1. B1 CsH: r²SCAN+rVV10 formation energy -0.29 eV/atom [measured: formation enthalpy = -54.19 kJ/mol (powder, 298.15 K, National Bureau of Standards evaluation of thermochemical measurements)]
2. HgBa2P2 in #72, temperature: 300: Boltzmann equation in PET-MAD, on a structure that the potential relaxed and DFT didn't share of the lattice thermal conductivity that is tunnelling between modes at 300 K by the Boltzmann equation in a learned potential 19 %, share of the heat-carrying phonons' scattering that is by four-phonon collisions at 300 K by the Boltzmann equation in a learned potential 11 %, free path beyond which half of the heat is carried at 300 K by the Boltzmann equation in a learned potential 9.2 nm
3. smithsonite (ZnCO3): r2SCAN meta-GGA volume 9.3 Å³/atom [measured: volume = 9.39 Å³/atom (diffraction)]
4. SiI in #194: r2SCAN meta-GGA hole mass in the heaviest direction 1.24 mₑ, holes' distance to the next band at their edge 0.00 eV, electrons' least distance to the next band, among the states near their edge 0.00 eV, holes' least distance to the next band, among the states near their edge 0.00 eV, mean electron mass within the layers in r2SCAN 0.25 mₑ